When Ca6MgGa5 in Cmmm, #65 is calculated with r2SCAN meta-GGA, the V/N is 25.1 Å^3/atom.
We ran r²SCAN+U on BiCr2SbO8 in Cmmm, #65 and found that its V/N is 11.3 Å^3/atom.
We ran r2SCAN meta-GGA on TiSbS2 in R-3m and found that its V/N is 21.0 Å^3/atom.
We ran r²SCAN+rVV10 on BaCaZnSe3 in Cmcm, #63 and found that its V/N is 27.0 Å^3/atom.
We ran r2SCAN meta-GGA on Sm2Ru3Si5 in P4/mnc, #128 and found that its V/N is 16.5 Å^3/atom. Experiment gives it a volume of 16.44 Å³/atom (diffraction).
When Ni2Ru2Rh in C2/m, #12 is calculated with r2SCAN meta-GGA, the V/N is 12.4 Å^3/atom.
When TcSbO2F8 in P21/c, #14 is calculated with r²SCAN+rVV10, the V/N is 13.9 Å^3/atom.
When Cs2Cu3MnF12 in R-3m, #166 is calculated with r²SCAN+U, the V/N is 15.5 Å^3/atom.
We ran r²SCAN+rVV10 on C10H10Cl4N6Zn in Cmc21, #36 and found that its V/N is 12.7 Å^3/atom.
We ran r2SCAN meta-GGA on Ga4Al3 in P63/m, #176 and found that its V/N is 18.6 Å^3/atom.
When CaBi2NiO6 in P21/c, #14 is calculated with r²SCAN+U, the V/N is 13.0 Å^3/atom.
When LiPaSe3 in C2/c, #15 is calculated with r²SCAN+rVV10, the V/N is 27.2 Å^3/atom.
When Ca2Pd5Cu2Ag in P4/mbm, #127 is calculated with r2SCAN meta-GGA, the V/N is 17.0 Å^3/atom.
When Sc4Ru3Ge in R-3m, #166 is calculated with r2SCAN meta-GGA, the V/N is 16.7 Å^3/atom.
We ran r2SCAN meta-GGA on Sr2PdPuO6 in R-3 and found that its V/N is 13.9 Å^3/atom.
We ran r2SCAN meta-GGA on ScTi2Mo in P4/mmm, #123 and found that its V/N is 18.5 Å^3/atom.